Simulation summary

NbW$_{3}$Co$_{3}$NiGe$_{4}$ (space group Pm); r²SCAN; density 12.08 g/cm³; mean distance to the nearest neighbour 2.410 Å; lattice constant a 6.198 Å; lattice constant b 3.645 Å; lattice constant c 7.122 Å; β of the conventional cell 90.90 °
Au$_{3}$Al$_{3}$Se$_{5}$S (space group Cm); HSE; density 6.795 g/cm³; mean distance to the nearest neighbour 2.405 Å; lattice constant a 6.452 Å; lattice constant b 11.18 Å; lattice constant c 7.750 Å; β of the conventional cell 106.2 °
BaSrPt$_{2}$Al$_{3}$ (space group Cm); r²SCAN; density 7.111 g/cm³; mean distance to the nearest neighbour 2.752 Å; lattice constant b 4.203 Å; lattice constant c 7.706 Å; β of the conventional cell 122.3 °; mean distance from Sr to its 15 nearest neighbours 3.565 Å
ZnPbSe$_{2}$ (space group P4/mmm); r²SCAN; density 7.279 g/cm³; mean distance to the nearest neighbour 2.898 Å; mean distance from Pb to its 6 nearest neighbours 2.907 Å; mean distance from Zn to its 6 nearest neighbours 2.907 Å
Li$_{2}$YLuF$_{8}$ (space group I$\bar{4}$); GGA-PBEsol; density 5.106 g/cm³; mean distance to the nearest neighbour 1.946 Å; lattice constant a 5.140 Å; lattice constant c 10.58 Å; mean distance from Y to its 8 nearest neighbours 2.260 Å; mean distance from Lu to its 8 nearest neighbours 2.234 Å
ZrTiVSe$_{6}$ (space group Cm); r2SCAN+D3(BJ); density 5.279 g/cm³; mean distance to the nearest neighbour 2.550 Å; lattice constant a 16.16 Å; lattice constant b 3.577 Å; lattice constant c 7.572 Å; β of the conventional cell 107.4 °
Al$_{3}$In$_{2}$P$_{3}$Sb$_{2}$ (space group Imm2); r²SCAN; density 4.166 g/cm³; mean distance to the nearest neighbour 2.468 Å; lattice constant a 4.187 Å; lattice constant b 20.88 Å; lattice constant c 5.900 Å; mean distance from In to its 4 nearest neighbours 2.634 Å
Mo$_{3}$SiGe$_{5}$ (space group C2); r²SCAN; density 8.493 g/cm³; mean distance to the nearest neighbour 2.614 Å; lattice constant a 4.765 Å; lattice constant b 8.273 Å; lattice constant c 6.736 Å; β of the conventional cell 90.21 °
La$_{3}$RhIn$_{4}$ (space group Im$\bar{3}$m); r²SCAN; density 7.289 g/cm³; mean distance to the nearest neighbour 3.308 Å; lattice constant a 7.640 Å; mean distance from Rh to its 8 nearest neighbours 3.308 Å; mean distance from La to its 8 nearest neighbours 3.308 Å
YSc2Al3N6 (space group P2/m); GGA-PBEsol; density 4.407 g/cm³; mean distance to the nearest neighbour 2.056 Å; lattice constant a 5.481 Å; lattice constant b 3.083 Å; lattice constant c 7.668 Å; β of the conventional cell 90.97 °
La$_{2}$Sc$_{2}$O$_{4}$SeS (space group Amm2); HSE; density 5.112 g/cm³; mean distance to the nearest neighbour 2.332 Å; lattice constant a 5.353 Å; lattice constant b 5.424 Å; lattice constant c 12.15 Å; mean distance from Se to its 21 nearest neighbours 3.540 Å
Co$_{3}$PtAl$_{4}$ (space group R3); r²SCAN; density 7.835 g/cm³; mean distance to the nearest neighbour 2.402 Å; lattice constant a 6.603 Å; lattice constant c 8.079 Å; mean distance from Pt to its 7 nearest neighbours 2.538 Å; mean distance from Co to its 7 nearest neighbours 2.491 Å
AgAuIn$_{4}$ (space group I422); GGA-PBEsol; density 9.752 g/cm³; mean distance to the nearest neighbour 2.901 Å; mean distance from Ag to its 10 nearest neighbours 2.913 Å; mean distance from Au to its 10 nearest neighbours 2.913 Å
Cd2Zn6Se5STe2 (space group Cm); HSE; density 5.281 g/cm³; mean distance to the nearest neighbour 2.495 Å; lattice constant a 14.42 Å; lattice constant b 8.318 Å; lattice constant c 8.347 Å; β of the conventional cell 125.3 °
orthorhombic La2CoO4 (space group Cmce); r²SCAN; density 6.936 g/cm³; mean distance to the nearest neighbour 2.166 Å; lattice constant a 5.408 Å; lattice constant b 12.66 Å; lattice constant c 5.603 Å; mean distance from Co to its 4 nearest neighbours 1.957 Å [experimental value: a = 5.488, b = 12.548, c = 5.49 Å (diffraction, on the paper's own axes)]
NaLiB$_{2}$C$_{2}$ (space group Pmm2); r²SCAN; density 2.405 g/cm³; mean distance to the nearest neighbour 1.904 Å; mean distance from Na to its 18 nearest neighbours 2.613 Å; mean distance from Li to its 18 nearest neighbours 2.608 Å